First-principles data

La2TiO5 [Pnma] (+0.8% uniaxial strain along [100]) was studied in r²SCAN, where its unit cell dimension a equals 11.12 angstrom, its lattice constant b equals 3.920 angstrom, its unit-cell parameter c equals 11.39 angstrom, its calculated density equals 5.428 g/cm^3, its mean NN distance equals 2.075 angstrom and its minimum first-shell distance around Ti equals 1.788 angstrom. When La2TiO5 (Pnma) is measured, a = 11.007, b = 3.944, c = 11.4 Å (293 K, diffraction, on the paper's own axes). When unstrained La2TiO5 (Pnma) is measured, the density is 5500 kg/m³, or 5.5 g/cm³.
SnGeSb8Se14 [P2/m] was studied in rev-vdW-DF2, where its avg. 1NN shell distance (Se site) equals 2.914 angstrom.
rhombohedral NbSi₆C₇ [R3m] (under biaxial strain of +2% in the (0001) plane) was studied in r²SCAN, where its calculated VBM–CBM gap equals 0.00 eV.
Within GGA-PBEsol, an isolated sheet of MoSSe (remark: doubtful) is found to have a workfunction of 4.48 eV.
rhombohedral InAlPBi [R3m] (under biaxial strain of -4.5% in the (0001) plane) was studied in DFT-LDA, where its N(E) within ~0.2 eV of E_F equals 0.053 states/eV per atom, its E_strained − E_unstrained equals 46.87 meV per atom and its average of the two in-plane principal stresses (tension taken as positive) equals -6.368 GPa.
Within rigid-ion Morse (force field), manganese(II) aluminate spinel is found to have a V/N of 9.8 Å³ per atom.
orthorhombic Sn₆S₅Se [Amm2] was studied in rev-vdW-DF2, where its ΔE_f equals -0.57 eV atom⁻¹.
cubic Li₂AuSn [F4̄3m] was studied in PET-OMat-S (machine-learned potential), where its V/N equals 17.4 Å³ per atom. Measurements on it find a volume of 16.68 Å³/atom (diffraction).
Within GGA-PBE, CuAu-I GaAlAs₂ (remark: doubtful) is found to have a static k value of 14.1.
Within GGA-PBEsol, MoSi2-type Au₂Al [I4/mmm] (pressurized to 12 GPa) is found to have a lowest Γ-point phonon frequency excluding acoustic modes (imaginary reported as negative) of 111.0 cm^-1.
Within DFT-LDA, Ge2SbGaTe5 [P3m1] (P3m1 order with 10% unlike pairs) is found to have a V/N of 27.2 Å³ per atom.
Within optB88-vdW, L12 PtCu₃ is found to have a ΔE_f of -0.14 eV atom⁻¹. In the lab, it shows a formation enthalpy of -43.19 kJ/mol (powder, direct synthesis calorimetry).
1T-HfSe2 [P-3m1] (-1% biaxial strain in the (0001) plane) was studied in DFT-LDA, where its lowest Γ-point phonon frequency excluding acoustic modes (imaginary reported as negative) equals 99.61 cm^-1.
Within PET-MAD-S 1.6 (machine-learned potential), monoclinic Ba₂Bi₂O₂Se₃ [C2/m] (+1.5% [010] uniaxial strain) is found to have a V/N of 27.1 Å³ per atom. When unstrained Ba2Bi2O2Se3 (P21/c) is measured, the volume is 26.45 Å³/atom (295 K, diffraction).
Within GGA-PBE, Pd2Si [P-62m] is found to have a N(E) within ~0.2 eV of E_F of 0.236 states/eV per atom.
Within MACE-MPA-0 (machine-learned potential), orthorhombic NbTi₃O₈ [Pmm2] is found to have a shear modulus (VRH average) of 25.35 GPa, a VRH Young's modulus of 70.03 GPa, a ν (Hill average) of 0.381, a polycrystalline longitudinal sound velocity of 6.883 km/s, a speed of sound (shear waves, polycrystal) of 3.015 km/s and a Debye temperature from elastic constants of 386.1 K.
triclinic Co₂CuPtAl₄ [P1] (+1.6% [001] uniaxial strain) was studied in GGA-PBEsol, where its V/N equals 12.9 Å³ per atom.
Within PBE+rVV10L, orthorhombic TaVCN [Pmm2] (-0.75% [100] uniaxial strain) is found to have a N(E) within ~0.2 eV of E_F of 0.668 states/eV per atom.
NaYAsBr [R3m] (+2% biaxial strain in the (0001) plane, other dimensions held) was studied in DFT-LDA (remark: without LO-TO splitting), where its highest-frequency Γ mode without LO–TO splitting equals 201 cm^-1.
Within GGA-PBEsol, monoclinic InAlP₂ [Cm] is found to have a V/N of 22.8 Å³ per atom.
Within GW (G₀W₀@PBE), Ga3AlO6 [R3] is found to have a calculated VBM–CBM gap of 5.36 eV. Measurements on Al0.5Ga1.5O3 (alloy, monoclinic beta, C2/m) find a band gap of 5.15 eV (film, XPS energy loss onset).
orthorhombic PbSiGe₂ [Pmm2] (at the lattice parameters of SnSiGe₂) was studied in GGA-PBEsol (remark: doubtful), where its N(E) within ~0.2 eV of E_F equals 0.066 states/eV per atom.
rhombohedral ScGaMgO₄ [R3m] was studied in GGA-PBEsol, where its electron band mass equals 0.41 mₑ.
rhombohedral Fe₃GaO₆ [R3] was studied in GGA-PBEsol (remark: doubtful: it includes the strain energy of another functional's geometry), where its ΔE_f equals -1.46 eV atom⁻¹.